Calculated properties

Task: estimate the r2SCAN meta-GGA result for Li10Ge5IrO18 (C2, No. 5).
Answer: volume 9.1 Å³ per atom

Q: What does r2SCAN meta-GGA give for GdU4N5 (gadolinium uranium nitride) (P2_1/m, No. 11)?
A: The shear modulus is 94 GPa and the Young's modulus is 239 GPa.

Q: What does r2SCAN+U give for LiV2F7 (lithium vanadium fluoride) (C2/c, No. 15)?
A: The density is 3.58 g/cm³ and the energy above competing phases is 5 meV/atom.

Q: What does DFT (PBE) give for titanium nitride iodide (TiNI) (Pmmn, No. 59)?
A: The net magnetic moment is 0.00 μB per atom.

Task: estimate the r2SCAN meta-GGA result for Y3CoIr2Sn3 (P-62m).
Answer: shear modulus 46 GPa and Young's modulus 123 GPa

Task: estimate the the free ion's multiplets result for EuTaO4 (P2/c).
Answer: free f ion's effective moment at 300 K 3.1 μB

Q: What does HSE06 hybrid DFT give for lead metastannate (PbSnO3) (Imma, No. 74)?
A: The calculated band gap is 2.90 eV.
In experiments on PbSnO3 (Fd-3m), the band gap is 2.8 eV (powder, UV-vis diffuse reflectance).

Task: estimate the r2SCAN+D4 result for Cl2·H2O (I-4, No. 82).
Answer: volume 17.2 Å³ per atom

Q: What does DFT (PBE) give for LaMn2Al2B (P4/mmm)?
A: The formation energy is -0.33 eV per atom.

Task: estimate the r2SCAN+rVV10 result for Zn2BeMnTe4 (zinc beryllium manganese telluride) (I-42m, No. 121).
Answer: calculated least direct gap 1.87 eV

Q: What does r2SCAN+U give for Na4Fe5O10 (P-1)?
A: The volume is 11.1 Å³ per atom.

Q: What does DFT (PBE) give for Tc2FeAl (Fm-3m)?
A: The largest atomic moment is 2.25 μB, the magnetisation is 0.00 T, the size of the spin polarisation at Fermi level is 0.0 % and the lead of parallel spins over the best other order is -17 meV per magnetic atom.

Q: What does r2SCAN meta-GGA give for Ti6AlSnH2 (Fm-3m)?
A: The density is 5.18 g/cm³, the cohesive energy is 4.37 eV/atom and the states at Fermi level is 0.964 per eV per atom.

Task: estimate the DFT (PBE) result for the Sr-Ag-Zn-Ga compound Sr3Ag2Zn4Ga6 (I4/mmm, No. 139).
Answer: volume 21.4 Å³ per atom

Task: estimate the r2SCAN meta-GGA result for CaZn2F6 (calcium zinc fluoride) (P6_3/mcm, No. 193).
Answer: density 4.01 g/cm³ and cohesive energy 4.25 eV/atom

Task: estimate the r2SCAN meta-GGA result for strontium metavanadate (SrV2O6) (C2/m, No. 12).
Answer: formation energy -2.80 eV per atom